Simulation summary

PBE+D3(BJ) predicts that SrCdSi (space group P-6m2) has a cell volume per atom of 26.2 Å^3/atom.

MACE-MPA-0 (machine-learned potential) predicts that Cu (pressurized to 16 GPa) has a cell volume per atom of 10.9 Å^3/atom. When Cu (Fm-3m) at ambient pressure is measured, the volume is 11.83 Å³/atom (diffraction).